Calculated properties

compound & space group & theory & average volume per atom [Å^3/atom] & experiment \\
\hline
SrAgAu4 & F-43m & r²SCAN & 21 & - \\
Ca2PdGa6 & C2/m & r²SCAN & 19 & - \\
Sc8CoZn3 & P63mc & r²SCAN & 20 & - \\
MnTiF6·6H2O & R-3 & r2SCAN+U+rVV10 & 10 & - \\
La6FeBi2 & P-62m & r2SCAN+rVV10 & 32 & - \\
Sr4LaMg5 & P4/mmm & r²SCAN & 36 & - \\
Y3FeSn3 & C2/m & r²SCAN & 25 & - \\
LaYMn2Si4 & Pm & r²SCAN & 18 & - \\
CoPt14Cu & Amm2 & r²SCAN & 15 & - \\
LaYAc2O6 & P21/c & r²SCAN & 17 & - \\
Ca10Si3O12(SO4)3F2 & P-6 & r²SCAN & 13 & - \\
La5YS6 & C2/m & r²SCAN & 25 & - \\
Ca3In2P4 & C2/c & r²SCAN & 25 & - \\
BiSbTeO6 & P-31c & r²SCAN & 14 & - \\
YMg2Ni9 & R-3m & r²SCAN & 13 & - \\
Sc3ZrO & Cm & r²SCAN & 19 & - \\
BaOsO4I & C2/m & r2SCAN+rVV10 & 23 & - \\
Rb2AuI6 & P-1 & r2SCAN+rVV10 & 44 & - \\
Gd2CBr2 & P-3m1 & r2SCAN+rVV10 & 24 & - \\
Ca2LaFe3O8 & Pmc21 & r2SCAN+U & 12 & - \\
CsKMn2Br6 & C2/c & r2SCAN+U+rVV10 & 36 & - \\
La2Ru3RhSi4 & P-4m2 & r²SCAN & 18 & - \\
Fe10AlB3 & Fm-3m & r²SCAN & 11 & - \\
V2As & Cmce & r²SCAN & 15 & - \\
K4CuSi2O7 & P-1 & r²SCAN & 17 & - \\
CaFe(NO)(CN)5·4H2O & P-1 & r2SCAN+rVV10 & 12 & volume 12.40 Å³/atom (diffraction) \\
Yb2GaPO6 & I4/m & r²SCAN & 10 & - \\
Mn3RhN antiperovskite & - & r²SCAN & 12 & volume 12.21 Å³/atom (diffraction) \\
Hf4SnTe5 & C2/m & r2SCAN+rVV10 & 28 & - \\
NiPdAuZn & F-43m & r²SCAN & 14 & - \\
SrZnIn2 & Cmcm & r²SCAN & 27 & - \\
HfFe2Al5 & I4/mmm & r²SCAN & 15 & - \\